DFT results

1. UCr4C4 [I4/m, tetragonal]: SevenNet-l3i5 (machine-learned potential) VRH shear modulus G 61.78 GPa, VRH-averaged elastic modulus E 166.0 GPa, elastic stiffness c11 241.0 GPa, elastic stiffness c12 100.8 GPa, elastic stiffness c13 163.0 GPa, elastic stiffness c33 307.8 GPa
2. Rb2TeCl4Br2 [I4/mmm], -0.8% uniaxial strain along [110]: RS-DDH theoretical energy band gap 3.87 eV
3. RaCd2P2 [P-3m1, trigonal]: PET-MAD-S 1.6 (machine-learned potential) formation energy from the elements -0.62 eV atom⁻¹
4. BaSrCo4P8 [P4/mmm], at 3 GPa: PBEsol+DMFT maximum long-time d-shell magnetic moment in the paramagnetic phase 0.170 μB, largest instantaneous d-shell moment m_inst 1.345 μB, mass enhancement factor 1.257
5. RuCoCuAl [P4mm], +1.5% shear strain between [001] and [110]: MACE-MPA-0 (machine-learned potential) strain energy 1.092 meV atom⁻¹, τ 1.869 GPa
6. Zr6GaN [R-3, rhombohedral]: r²SCAN atomic volume 19.8 Å³/atom
7. Hf2TiPd4P4 [Pm, monoclinic]: PET-OMAD-S (machine-learned potential) atomic volume 15.8 Å³/atom
8. CsBiF4 [C2, monoclinic]: PET-MAD-S 1.6 (machine-learned potential) lowest Γ-point phonon frequency excluding acoustic modes (imaginary reported as negative) 40.03 1/cm
9. TiTaMn4 [P-3m1, trigonal]: MVS (remark: doubtful) total magnetic moment per atom 0.81 Bohr magnetons per atom
10. ZrNBr [R-3m]: MACE-MPA-0+D3(BJ) (machine-learned potential) atomic volume 19.3 Å³/atom; vs lab value: ZrNBr (Pmmn): volume 21.37 Å³/atom (diffraction)
11. InScGe2O7 [C2/m, monoclinic], C2 configuration, 67% heteroatomic pairs: LDA (remark: doubtful: it includes the strain energy of another functional's geometry) formation energy from the elements -2.40 eV atom⁻¹
12. Ag6InSb [I4/mmm, tetragonal]: OFR2 atomic volume 18.7 Å³/atom